When Al2CuMg (space group Cmcm) is calculated with GGA-PBE, the formation energy from the elements is -0.19 eV atom⁻¹. When Al2CuMg (Cmcm) is measured, the formation enthalpy is -63.22 kJ/mol.